Calculated properties

r2SCAN run on hexagonal ReTaSi (P6̄2m) finished: magnetization M = 0.00 μB/atom
r2SCAN+rVV10 run on monoclinic Li₂Br₃O₄Cl (Cm) finished: crystallographic density Dx = 2.92 g/cm³, atomisation energy per atom = 2.63 eV/atom
at 0 K, r2SCAN run on hemimorphite (Zn₄Si₂O₇(OH)₂·H₂O) finished: largest clamped electro-optic coefficient = 0.87 pm/V, maximum n³r (clamped) = 3.8 pm/V, maximum clamped electro-optic figure of merit n³r/ε (ε along the field) = 0.71 pm/V
r2SCAN+rVV10 run on SbS2 (C2/m) finished: E_form = -0.24 eV/atom
r2SCAN run on rhombohedral V₂CN (R3̄m) finished: atomic volume = 8.8 Å^3/atom
r2SCAN, for the best-conducting or the mean polarisation run on cubic ZnSc₃C (Pm3̄m), wavelength: 633, thickness: 10 finished: lowest plasmon energy ħω_p (highest-conductivity or averaged polarization) = 14.17 eV
r2SCAN run on tetragonal ZnCs₂Sb₄O₈ (P4̄) finished: atomic volume = 28.9 Å^3/atom
r2SCAN with spin-orbit coupling run on rhombohedral SnBi₂I₂ (R3̄m) finished: signed inversion gap at the r2SCAN level (positive if normal, negative if inverted) = -0.78 eV
r2SCAN run on TiBeP (P4/nmm) finished: crystallographic density Dx = 4.02 g/cm³, energy above the lowest-energy combination of other phases = 190 meV/atom, atomisation energy per atom = 4.65 eV/atom, electronic DOS g(EF) = 0.53 per eV per atom
r2SCAN run on tetragonal hexalithium disilicate (P4̄2₁m) finished: energy above the lowest-energy combination of other phases = 16 meV/atom
r2SCAN+rVV10 run on tetragonal ZnCuKS₂ (I4̄m2) finished: min. optical phonon freq. = 74 1/cm, top of the phonon spectrum at Γ with the LO–TO correction applied = 300 1/cm, frequency of Cu vibrating in phase with its periodic images = 103 1/cm
r2SCAN+rVV10 run on PdBr2 (C2/m) finished: crystallographic density Dx = 5.50 g/cm³, atomisation energy per atom = 2.84 eV/atom; vs experiment: PdBr2 (P21/c): cohesive energy 2.47 eV per atom (heats of formation); PdBr2 (monoclinic, P21/c): density 5.173 g/cm³ (289 K)
r2SCAN+rVV10 run on orthorhombic GaK₂Sb₂ (Pnma) finished: crystallographic density Dx = 3.70 g/cm³, energy above the lowest-energy combination of other phases = -20 meV/atom, atomisation energy per atom = 2.62 eV/atom; vs experiment: GaK2Sb2 (orthorhombic): density 3.64 g/cm³ (calculated from X-ray cell)
HSE06 run on orthorhombic strontium diiodide (Pnma) finished: computed Eg (direct) = 4.47 eV
r2SCAN+rVV10 run on PrPdSb2 (P4/nmm) finished: atomic volume = 24.9 Å^3/atom; vs experiment: volume 24.59 Å³/atom (diffraction)
GW (G0W0 from r2SCAN) run on tetragonal Bi₂Sr₄O (I4mm), start: r²SCAN finished: computed VBM–CBM gap = 1.91 eV
r2SCAN run on orthorhombic BiRb₂H (Pnma) finished: atomic volume = 38.9 Å^3/atom
HSE06 run on In6WO12 (R-3) finished: computed VBM–CBM gap = 3.70 eV
r2SCAN run on hexagonal Al₃TcSc₃Ge₂ (P6̄2m) finished: atomic volume = 17.6 Å^3/atom
BEEF-vdW run on rhombohedral TcTa₃Cs₂O₁₂ (R3m) finished: E_form = -2.41 eV/atom
rev-vdW-DF2 run on rhombohedral PaLiN₂ (R3̄m) finished: E_form = -1.50 eV/atom
r2SCAN run on orthorhombic Sn₄NiLu (Cmmm) finished: atomic volume = 22.6 Å^3/atom
r2SCAN run on trigonal CaPb₄P₃O₁₃H (P3) finished: atomic volume = 13.9 Å^3/atom
r2SCAN run on trigonal Al₂MgTe₂S₂ (P3̄m1) finished: atomic volume = 26.9 Å^3/atom